LDA run on Li2Ga2SeSTe2 (P1, #1) finished: cell volume per atom = 24.3 A^3/atom
r2SCAN+rVV10 run on Mg2SiGeAs4 (I-4) finished: cell volume per atom = 23.8 A^3/atom
BEEF-vdW run on Mo2IrZn (P4/mmm, #123) finished: cell volume per atom = 15.1 A^3/atom
HSE06 run on Hf2Cr3Mn (R-3m, #166), uniaxially strained by +2.4% along [11-20] finished: cell volume per atom = 14.3 A^3/atom
HSE06+D3(BJ) run on HgGaBr4 (P-1, #2) finished: cell volume per atom = 30.4 A^3/atom
AM05 run on AlB3As4 (R3m, #160), pressure: 5 GPa finished: cell volume per atom = 15.0 A^3/atom
PBEsol run on Ru5TiSi4 (P4/mmm, #123) finished: cell volume per atom = 12.7 A^3/atom
PBEsol run on Sc3SiN (P4/mbm, #127) finished: cell volume per atom = 15.9 A^3/atom
SG4 run on Pb2SeS3 (Pm, #6) finished: cell volume per atom = 26.9 A^3/atom
PET-OMat-S (machine-learned potential) run on LiLaS2 (I4_1/amd, #141) finished: cell volume per atom = 23.9 A^3/atom
BEEF-vdW run on CsKPdCl4 (Pmmm), +3% biaxial strain in the (001) plane finished: cell volume per atom = 37.2 A^3/atom
PBEsol run on BeSiP2 (I-42d) finished: cell volume per atom = 16.5 A^3/atom
r2SCAN run on SnPb4SeTe4 (C2/m, #12), uniaxially strained by +2% along [001] finished: cell volume per atom = 33.4 A^3/atom
PBEsol run on NaNbN2 (R-3m) finished: cell volume per atom = 11.8 A^3/atom
PBEsol run on Cu4ZnAl (C2/m), +1.5% biaxial strain in the (100) plane finished: cell volume per atom = 12.3 A^3/atom
PBEsol+D3(BJ) run on AuIn (P-1, #2) finished: cell volume per atom = 20.0 A^3/atom
PET-OMat-S (machine-learned potential) run on Al4P3As (Amm2, #38), (010) biaxial strain, ε = -3% finished: cell volume per atom = 20.7 A^3/atom
PBEsol run on BeInAlTeSe3 (P1, #1), pressure: 6 GPa finished: cell volume per atom = 22.5 A^3/atom
MS1 run on In3GaPAs3 (R3m, #160) finished: cell volume per atom = 26.7 A^3/atom
PET-MAD-S 1.6 (machine-learned potential) run on Mg2TaN3 (Cmc2_1, #36) finished: cell volume per atom = 13.2 A^3/atom
LDA run on Rb2SCl6 (Fm-3m, #225) finished: cell volume per atom = 24.0 A^3/atom
MACE-MPA-0 (machine-learned potential) run on HgTlInSnI4 (Cm) finished: cell volume per atom = 42.1 A^3/atom
HSE06 run on ZrCoAs (F-43m), +2.4% biaxial strain in the (001) plane finished: cell volume per atom = 16.5 A^3/atom
SCAN run on SrMgSb (I4/mmm, #139) finished: cell volume per atom = 29.5 A^3/atom
HSE06 run on MgHf3C4 (Pm-3m, #221) finished: cell volume per atom = 12.5 A^3/atom
PBEsol run on Na2BeGeSe3S (P1, #1), (001) biaxial strain, ε = -0.75% finished: cell volume per atom = 22.6 A^3/atom
LDA run on RbAu (Fm-3m, #225) finished: cell volume per atom = 36.8 A^3/atom; vs lab value: RbAu (Pm-3m): volume 34.64 Å³/atom (diffraction)
r2SCAN+rVV10 run on Nb6InSn (Pm-3, #200), uniaxially strained by +1% along [001] finished: cell volume per atom = 18.6 A^3/atom
SCAN+rVV10 run on MgCdSeS (P1, #1) finished: cell volume per atom = 24.5 A^3/atom
PET-MAD-S 1.6 (machine-learned potential) run on Fr5HF4 (I4/m) finished: cell volume per atom = 30.2 A^3/atom
PET-MAD-S 1.6 (machine-learned potential) run on Ta2AlC MAX phase, (11-20) biaxial strain, ε = -3% finished: cell volume per atom = 13.7 A^3/atom
PET-OMAD-S (machine-learned potential) run on ZrTa3Al2C2 (P3m1, #156) finished: cell volume per atom = 14.7 A^3/atom